C7H11ClN2OS (C2): calculated and measured properties

Volume
- lab: 10.41 Å³/atom (173 K, diffraction)
- calculated, r²SCAN+rVV10: 10.05 Å³/atom